Computed values

We ran PBE on YFe4Si in P6/mmm and found that its largest spin moment on one atom is 2.370 μB.
When Mn2Fe2PtNi3 in Amm2 is calculated with PET-OMat-S (machine-learned potential), the energy of formation is -0.1 eV/atom.
When AuSn8Sb in C222 is calculated with r²SCAN, the longest distance from Au to its first shell of neighbours is 2.932 Å.
When ScInN2 in P-4m2 is calculated with PBEsol, the elastic Debye temperature is 395.7 K.
We ran r²SCAN on HfMoCSi in R3m (in the NbMoCSi lattice) and found that its mean distance to the nearest neighbour is 2.265 Å and its mean distance from the Hf site to its 3 nearest neighbours is 2.208 Å.
When Cs2PbSnBr6 in P4/mmm (+1.2% biaxial strain parallel to (110)) is calculated with PET-OMat-S (machine-learned potential), the volume is 43 Å³/atom.
When Hg4SSe3 in Cm is calculated with MACE-MPA-0 (machine-learned potential), the shear modulus (Hill average) is 12.40 GPa, the Young's modulus (Hill average) is 33.80 GPa, the Poisson's ratio (Hill average) is 0.363, the longitudinal speed of sound in a polycrystal is 2.793 km/s, the transverse speed of sound in a polycrystal is 1.295 km/s and the elastic Debye temperature is 139.6 K.
When GeSi15 in Amm2 is calculated with PET-OMAD-S (machine-learned potential), the volume is 20 Å³/atom.
When HfSeTe in P-6m2 is calculated with PBE+D3(BJ), the energy of formation is -0.9 eV/atom.
We ran PBEsol on cubic perovskite CsCaF3 in Pm-3m and found that its volume is 18 Å³/atom.
We ran LDA on vacancy-ordered double perovskite cesium tin(IV) chloride (uniaxial [001] strain of +0.8%) and found that its theoretical band gap is 2.2 eV. Experimentally, unstrained Cs2SnCl6 (cubic vacancy-ordered perovskite, Fm-3m) has an optical gap of 4.4 eV (powder, optical absorption).
When Rb2LiVO4 in Cmc21 is calculated with r²SCAN, the theoretical gap between filled and empty bands at the mesh's k-points, which can be wider than the band gap (0 if under 0.1 eV) is 4.05 eV.
When SiCl3 in C2/m is calculated with r2SCAN+D3(BJ) (remark: without LO-TO splitting), the top optical phonon is 620 cm-1.
When barium iron niobate in P4/mmm is calculated with CHGNet 0.3.0 (machine-learned potential), the shear modulus (Hill average) is 62.32 GPa, the Young's modulus (Hill average) is 161.1 GPa, the elastic constant C11 is 247.8 GPa, the elastic constant C12 is 90.44 GPa, the elastic constant C13 is 82.95 GPa and the elastic constant C33 is 176.0 GPa.
When WReSe4 in P-6m2 (at 3 GPa) is calculated with PBE+D3(BJ), the density of states within about 0.2 eV of the Fermi level is 0.510 states/eV per atom and the largest spin moment on one atom is 0.000 μB.
When InB2N3 in P-6m2 is calculated with PET-MAD-S 1.6 (machine-learned potential) (remark: doubtful: it includes the strain energy of another functional's geometry), the energy of formation is 1.0 eV/atom.